Calculated properties

According to hybrid DFT (HSE06), Fe₂Co₂Ni₅Au₃ (Cm, no. 8) has a N(E) within ~0.4 eV of E_F of 0.295 states/eV per atom, a near-E_F spin polarization of -30.42 % and a maximum site-projected spin moment of 3.458 μ_B. At the DFT (PBEsol) level, a barium-for-cerium substitution (BaCe) in alpha-NaFeO2-type KCeS₂ (substituted fraction x = 1/7) shows a net spin magnetic moment per cell of 5 μ_B and a maximum site-projected spin moment of 0.800 μ_B. At the DFT (r2SCAN) level, Ca₂RuIrO₆ (C2/m, no. 12) shows a mean separation ⟨d⟩ between iridium and its 6 closest neighbors of 2.022 Å and a mean separation ⟨d⟩ between ruthenium and its 6 closest neighbors of 2.017 Å. At the DD-r2SCANH level, B substituting for Si in ZrSiO4 (I41/amd) (1 in 8) shows a calculated largest gap near E_F of 5.251 eV, a calculated energy gap between occupied and unoccupied states of 2.031 eV, a net spin magnetic moment per cell of 1 μ_B and a maximum site-projected spin moment of 0.211 μ_B. Experiment gives undoped ZrSiO4 (I41/amd) a band gap of 7.1 eV (estimate from synchrotron-excited luminescence spectra).